DFT results

Compound, Symmetry, Case, Theory, Remark, Result, measured
Hg2Te2SeS3, Cm, -, r2SCAN+D3(BJ), doubtful, me* 0.38 m₀, -
Sn2ZrS2Se4, P-3m1, -, HISS, -, calculated Eg (direct) 1.926 eV, -
Ga4Mn, Im-3m, +2% biaxial strain in the (111) plane, r2SCAN, -, calculated band gap Eg 0.00 eV, "unstrained Ga4Mn (Im-3m): band gap 0 eV (a metal, no gap)"
LaFeGe3, I4mm, -2.25% biaxial strain in the (001) plane, HSE06, -, lowest optical-branch frequency at the BZ center (negative for an imaginary mode) 105.0 1/cm, -
Ba4TeSe3, R-3m, -, r2SCAN+D4, -, lowest optical-branch frequency at the BZ center (negative for an imaginary mode) 47.17 1/cm; mean electronic dielectric constant ε∞ 4.956; zero-frequency electronic refractive index (directional average) 2.226; double refraction (ne − no) -0.005, -
Ga3Zn3Ti, R-3m, -, r2SCAN, -, enthalpy of formation -0.22 eV/atom, -
VHfAgO5, C2/c, -, r2SCAN, doubtful: it relaxed to a cell whose proportions differ from the given one's by over 8%, me* 1.33 m₀, -
Sn2Ru2LaCa, P4mm, +3% biaxial strain in the (001) plane, PBEsol, without LO-TO splitting, highest-frequency Γ mode without LO–TO splitting 197 1/cm, -